Computed values

1. Zr2CuPdAl2 [C2/m]: r²SCAN formation energy -0.63 eV per atom
2. V₂CuSi [P4/mmm, no. 123]: revTPSS (remark: doubtful) average band velocity magnitude at EF 3.702 10⁵ m/s
3. NbRh2Cu [Fm-3m]: HSE electronic density of states near the Fermi level (within about 0.2 eV) 0.200 states/eV per atom, average band velocity magnitude at EF 5.740 10⁵ m/s
4. InGaAl₂N₄ [I4̄2m, no. 121], -2.4% biaxial strain in the (001) plane: r²SCAN εzz (z normal to the (001) plane) 2.685 %
5. WH [P63/mmc], -3% biaxial strain in the (0001) plane: LDA electronic density of states near the Fermi level (within about 0.2 eV) 0.354 states/eV per atom, average band velocity magnitude at EF 5.041 10⁵ m/s, ΔE vs. the undeformed cell 31.14 meV atom⁻¹, avg. in-plane stress (+ = tension) -20.38 GPa
6. Hf3Ru6In2Ga [Immm]: GGA-PBEsol calculated band gap Eg 0.00 eV
7. TlIn4Cl2Br3 [C2/m]: r²SCAN (remark: doubtful: the cell and its end members may not have kept one structure) enthalpy of mixing ΔH_mix from the C2/m end members Tl₅Cl₂Br₃ and In₅Cl₂Br₃ -0.276 meV atom⁻¹
8. ZrWCoSi2 [I-4m2], +3% biaxial strain in the (110) plane, other dimensions held: r²SCAN average distance from each atom to its closest neighbor 2.533 Å, minimum distance from Zr to its nearest neighbors 2.904 Å, longest Zr bond length in the first coordination shell 2.976 Å
9. lithium hafnium chloride (Li₂HfCl₆) [R3̄, no. 148]: optB88-vdW (remark: without LO-TO splitting) highest Γ-point phonon frequency 329 cm⁻¹
10. Hf₂SnS₂Se₄ [P3m1, no. 156]: LDA (remark: doubtful: the gap is so narrow that the bands may be inverted) direction-averaged hole mass mh (harmonic mean) 0.246 m_e
11. KInO₂ [R3̄m, no. 166]: GGA-PBEsol lowest optical-branch frequency at the BZ center (negative for an imaginary mode) 112.8 cm⁻¹, orientationally averaged electronic relative permittivity εr,∞ 3.969, directionally averaged long-wavelength refractive index 1.992, birefringence Δn (ne − no) -0.192
12. CaSiSeO6 [P312]: GW (G0W0 from PBE) calculated band gap Eg 5.75 eV
13. Sr₂CdSn₃ [Cm, no. 8]: GGA-PBEsol formation energy -0.54 eV per atom
14. MnP-type tungsten phosphide [Pnma, no. 62]: r²SCAN electrical resistivity at 300 K 38.9 μΩ-cm [lab value: resistivity 40 μΩ cm (orthorhombic MnP-type (B31), single crystal, 295 K, four-probe resistivity)]
15. Mg₂Cd₂ZnSe₅ [Imm2, no. 44]: r²SCAN atomic volume 26.5 A^3/atom
16. Ba₃Sc₄O₉ [R3, no. 146], on the lattice of Ba3Lu4O9: r²SCAN average distance from each atom to its closest neighbor 2.265 Å, mean bond length between the Sc site and its 6 nearest neighbours 2.212 Å
17. Sc₃Se₂S₂ [C2/m, no. 12], +3% biaxial strain in the (001) plane, other dimensions held: r²SCAN lowest optical-branch frequency at the BZ center (negative for an imaginary mode) 99.47 cm⁻¹
18. ZrTiPt [P4/nmm, no. 129]: r²SCAN atomic volume 18.0 A^3/atom
19. RbK₂TlBr₄ [P2/m, no. 10], +3.6% biaxial strain in the (001) plane, other dimensions held: GGA-PBEsol lowest optical-branch frequency at the BZ center (negative for an imaginary mode) 26.47 cm⁻¹, orientationally averaged electronic relative permittivity εr,∞ 2.962, directionally averaged long-wavelength refractive index 1.721
20. Ag₂CuGeS₄ [I4̄, no. 82]: HSE (remark: doubtful: it includes the strain energy of another functional's geometry) formation energy -0.26 eV per atom
21. Si3C2Ge [I-4m2], +3% biaxial strain in the (100) plane: GFN1-xTB (tight binding) electronic density of states near the Fermi level (within about 0.2 eV) 0.155 states/eV per atom
22. Hf₂N₂S [P3̄m1, no. 164], +1.5% uniaxial strain along [0001]: HSE calculated band gap Eg 1.45 eV
23. Nb₂CSi [Imm2, no. 44]: GGA-PBEsol bulk modulus B 242 GPa
24. Mg₃Y₆Al₂In [Immm, no. 71]: r²SCAN electronic density of states near the Fermi level (within about 0.4 eV) 0.574 states/eV per atom, maximum phonon frequency at Γ (simulation cell) 253.2 cm⁻¹, enthalpy of mixing ΔH_mix from the Fm3̄m end members MgY₂Al and MgY₂In -1.044 meV atom⁻¹